{"compound": "trigonal WSeTe", "space_group": "P-3m1", "system": "P-3m1 chemical order, 25% hetero-pairs", "method": "PBE+D3(BJ)", "energy relative to the P63mc order [meV/atom]": 4.830}
{"compound": "cubic nickel monoxide (NiO)", "space_group": "Fm-3m", "system": "at a pressure of 15 GPa", "method": "rigid-ion Morse (force field)", "volume [Å³ per atom]": 8.6, "measured": "NiO (Fm-3m) at ambient pressure: volume 9.12 Å³/atom (diffraction)"}
{"compound": "NiCuIn", "space_group": "P3m1", "method": "SevenNet-l3i5 (machine-learned potential)", "volume [Å³ per atom]": 14.5}
{"compound": "hexagonal Laves phase NbFe2", "system": "(0001)-plane biaxial strain: -4.5%, cell clamped out of plane", "method": "GGA-PBEsol", "mean distance to the nearest neighbour [Å]": 2.378, "shortest distance from Fe to its first shell of neighbours [Å]": 2.205, "longest distance from Fe to its first shell of neighbours [Å]": 2.350}
{"compound": "AuBSi", "space_group": "P63/mmc", "method": "r²SCAN", "density of states within about 0.2 eV of the Fermi level [states/eV per atom]": 0.143}
{"compound": "hexagonal tungsten(IV) sulfide (WS2)", "space_group": "P63/mmc", "system": "ε_biax = +3.6% in the (0001) plane", "method": "PBE+D3(BJ)", "remark": "without LO-TO splitting", "highest zone-center phonon [cm⁻¹]": 421, "measured": "unstrained WS2 (P63/mmc): highest zone-centre phonon 438.3 cm⁻¹ (powder, 300 K, infrared reflectance)"}
{"compound": "rhombohedral MnCoPt4Al2", "space_group": "R-3m", "method": "LDA", "density of states within about 0.2 eV of the Fermi level [states/eV per atom]": 0.985, "spin polarisation near the Fermi level [%]": -55.99, "largest spin moment on one atom [μB]": 3.542}
{"compound": "Ti2SiPb", "space_group": "P-6m2", "method": "GGA-PBEsol", "volume [Å³ per atom]": 19.2}
{"compound": "orthorhombic ordered Mg0.25Cd0.5Zn0.25Se", "space_group": "Pmmm", "system": "at a pressure of 3 GPa", "method": "GGA-PBE", "remark": "doubtful", "density of states within about 0.2 eV of the Fermi level [states/eV per atom]": 0.104}
{"compound": "tetragonal ordered Ba0.5Ca0.5Hf0.5Zr0.5O3", "space_group": "I-4", "method": "PBE0@PBE", "theoretical smallest direct gap [eV]": 6.431}
{"compound": "trigonal TlAl2", "space_group": "P-3m1", "method": "GGA-PBE", "density [g/cm³]": 6.492, "mean distance to the nearest neighbour [Å]": 2.959, "lattice constant a [Å]": 3.144, "lattice constant c [Å]": 7.718, "mean distance from the Tl site to its 12 nearest neighbours [Å]": 3.220}
{"compound": "CsCl-type LiAg", "space_group": "Pm-3m", "system": "-1% uniaxial strain along [110]", "method": "vdW-DF-C09", "volume [Å³ per atom]": 15.0, "measured": "unstrained LiAg (Pm-3m): volume 15.90 Å³/atom (diffraction)"}
{"compound": "Li", "space_group": "Im-3m", "system": "started as I-43d", "method": "GGA-PBEsol", "density of states within about 0.4 eV of the Fermi level [states/eV per atom]": 0.477, "energy relative to the bcc structure [meV/atom]": 0.57}
{"compound": "Ti3Pb", "space_group": "P63/mmc", "method": "GGA-PBEsol", "volume [Å³ per atom]": 18.0}
{"compound": "GaBNP", "space_group": "P3m1", "method": "PBE+D3(BJ)", "lattice constant a [Å]": 3.081, "lattice constant c [Å]": 13.53, "density [g/cm³]": 3.750, "mean distance to the nearest neighbour [Å]": 1.909}
{"compound": "orthorhombic antimony sulphoiodide (SbSI)", "space_group": "Pnma", "system": "under +4.5% shear between [010] and [100]", "method": "PBE+D3(BJ)", "mean distance to the nearest neighbour [Å]": 2.703, "shortest distance from I to its first shell of neighbours [Å]": 3.099, "longest distance from I to its first shell of neighbours [Å]": 3.142}